Calculated properties

Within PBE, L12 Ni3Ge [Pm-3m] (at 2 GPa) (remark: doubtful) is found to have a density of states N(E) averaged over approximately E_F ± 0.2 eV of 0.475 states/eV per atom.

trigonal NbSbBr [P3m1, No. 156] was studied in r²SCAN+rVV10, where its density of states N(E) averaged over approximately E_F ± 0.2 eV equals 0.604 states/eV per atom and its mean magnitude of the group velocity on the Fermi surface equals 3.972 10⁵ m/s.

orthorhombic Ti3NbSi2Ge2 [Pmm2, No. 25] was studied in PBE, where its density of states N(E) averaged over approximately E_F ± 0.2 eV equals 0.536 states/eV per atom.

Within PBE, Mn3Co2Ni [P4/mmm] (-0.8% biaxial strain in the (001) plane) is found to have a density of states N(E) averaged over approximately E_F ± 0.2 eV of 0.782 states/eV per atom, a spin polarization near the Fermi level of 60.30 %, a largest atomic spin magnetic moment of 3.270 Bohr magnetons, an E(ε) − E(0) of 1.377 meV/atom and a ⟨σ_∥⟩ (tension positive) of -2.201 GPa.

Within r2SCAN, rock-salt TiC [Fm-3m] is found to have a density of states N(E) averaged over approximately E_F ± 0.2 eV of 0.127 states/eV per atom.

rutile WO2 [P42/mnm] was studied in PBEsol (remark: doubtful), where its density of states N(E) averaged over approximately E_F ± 0.2 eV equals 0.250 states/eV per atom.

Within PBE, L11 PtCo is found to have a density of states N(E) averaged over approximately E_F ± 0.2 eV of 1.093 states/eV per atom, a mean magnitude of the group velocity on the Fermi surface of 3.831 10⁵ m/s, a spin polarization near the Fermi level of -66.26 % and a largest atomic spin magnetic moment of 1.929 Bohr magnetons. When PtCo (P4/mmm) is measured, the ordered moment is 1.7 μB (powder, for Co, neutron diffraction).

Within optB86b-vdW, rhombohedral V2Te3 [R-3, No. 148] (biaxial ε_∥ = +1%, (0001) plane) is found to have a density of states N(E) averaged over approximately E_F ± 0.2 eV of 1.024 states/eV per atom, a spin polarization near the Fermi level of 88.13 % and a largest atomic spin magnetic moment of 2.051 Bohr magnetons.

Within optB88-vdW, monoclinic CuNiRh2 [Cm, No. 8] is found to have a density of states N(E) averaged over approximately E_F ± 0.2 eV of 1.413 states/eV per atom and a mean magnitude of the group velocity on the Fermi surface of 2.112 10⁵ m/s.

Within revPBE, L12 Pt3In is found to have a density of states N(E) averaged over approximately E_F ± 0.2 eV of 0.821 states/eV per atom, a mean magnitude of the group velocity on the Fermi surface of 3.697 10⁵ m/s, a polycrystalline shear modulus in the Voigt-Reuss-Hill approximation of 62.27 GPa, a Young's modulus (Voigt–Reuss–Hill average) of 168.0 GPa, an elastic tensor component C11 of 240.2 GPa and an elastic tensor component C12 of 158.6 GPa.

Within PBEsol, Cr3Fe3Ni2C2 [P-4m2] (-1.6% uniaxial strain along [110]) (remark: doubtful) is found to have a density of states N(E) averaged over approximately E_F ± 0.2 eV of 1.051 states/eV per atom, a spin polarization near the Fermi level of -18.94 %, a largest atomic spin magnetic moment of 1.629 Bohr magnetons, an E(ε) − E(0) of 2.473 meV/atom and a uniaxial stress (tension positive) of -4.675 GPa.

Within PBEsol, a sheet of LaTe3 is found to have a density of states N(E) averaged over approximately E_F ± 0.2 eV of 0.490 states/eV per atom.

Within r2SCAN, trigonal GaAl2As2Bi [P3m1, No. 156] (at the lattice parameters of GaAl2As2Sb) is found to have a density of states N(E) averaged over approximately E_F ± 0.2 eV of 0.029 states/eV per atom, a polycrystalline shear modulus in the Voigt-Reuss-Hill approximation of 36.26 GPa, a Young's modulus (Voigt–Reuss–Hill average) of 92.59 GPa, an elastic tensor component C11 of 122.3 GPa, an elastic tensor component C12 of 44.46 GPa and an elastic tensor component C13 of 37.19 GPa.

Within TPSS, Mg [Im-3m] is found to have a density of states N(E) averaged over approximately E_F ± 0.2 eV of 0.417 states/eV per atom.

cubic RhMn [Pm-3m, No. 221] was studied in LDA, where its density of states N(E) averaged over approximately E_F ± 0.2 eV equals 0.770 states/eV per atom, its spin polarization near the Fermi level equals 70.15 %, its polycrystalline shear modulus in the Voigt-Reuss-Hill approximation equals 99.70 GPa, its Young's modulus (Voigt–Reuss–Hill average) equals 261.3 GPa, its elastic tensor component C11 equals 316.5 GPa and its elastic tensor component C12 equals 186.6 GPa.

Within r2SCAN, rock salt vanadium monocarbide is found to have a density of states N(E) averaged over approximately E_F ± 0.2 eV of 0.547 states/eV per atom and a mean magnitude of the group velocity on the Fermi surface of 4.822 10⁵ m/s.

Within PBE, orthorhombic Ni3CoB2 [Fmm2, No. 42] (uniaxially strained by +3% along [001]) is found to have a density of states N(E) averaged over approximately E_F ± 0.2 eV of 0.777 states/eV per atom, a spin polarization near the Fermi level of -17.18 %, a largest atomic spin magnetic moment of 0.672 Bohr magnetons, an E(ε) − E(0) of 7.948 meV/atom and a uniaxial stress (tension positive) of 9.250 GPa.

Within RPBE, tetragonal WHfO4 [P4/mmm, No. 123] (+3% equibiaxial strain in (110), other strain components zero) is found to have a density of states N(E) averaged over approximately E_F ± 0.2 eV of 0.950 states/eV per atom, an E(ε) − E(0) of 33.39 meV/atom and a ⟨σ_∥⟩ (tension positive) of 16.58 GPa.

Within PBE, rhombohedral Pd6GeBi [R-3m, No. 166] (biaxial ε_∥ = +1.5%, (0001) plane) is found to have a density of states N(E) averaged over approximately E_F ± 0.2 eV of 0.608 states/eV per atom, an E(ε) − E(0) of 4.532 meV/atom and a ⟨σ_∥⟩ (tension positive) of 3.014 GPa.

Within PBEsol, tetragonal GaIn2Lu [P4/mmm, No. 123] is found to have a density of states N(E) averaged over approximately E_F ± 0.2 eV of 0.400 states/eV per atom, a mean magnitude of the group velocity on the Fermi surface of 7.436 10⁵ m/s, a polycrystalline shear modulus in the Voigt-Reuss-Hill approximation of 31.60 GPa, a Young's modulus (Voigt–Reuss–Hill average) of 82.17 GPa, an elastic tensor component C11 of 110.6 GPa and an elastic tensor component C12 of 42.19 GPa.

trigonal Sn2AuPd3 [P-3m1, No. 164] (uniaxially strained by +2% along [1-100]) was studied in LAK, where its density of states N(E) averaged over approximately E_F ± 0.2 eV equals 0.341 states/eV per atom.

trigonal MoWN2 [P3m1, No. 156] (biaxial ε_∥ = +1.5%, (10-10) plane) was studied in PBE (remark: doubtful: the average over energy may be far from the value at the Fermi level itself, and can even change the other way), where its density of states N(E) averaged over approximately E_F ± 0.2 eV equals 0.697 states/eV per atom.

Within PBE, cubic zirconium mononitride (ZrN) [Fm-3m, No. 225] (at the lattice parameters of NbN) is found to have a density of states N(E) averaged over approximately E_F ± 0.2 eV of 0.295 states/eV per atom.

hexagonal TiWS2Se2 [P-6m2, No. 187] (at the lattice parameters of WNbS2Se2) was studied in PBE+D3(BJ), where its density of states N(E) averaged over approximately E_F ± 0.2 eV equals 0.207 states/eV per atom.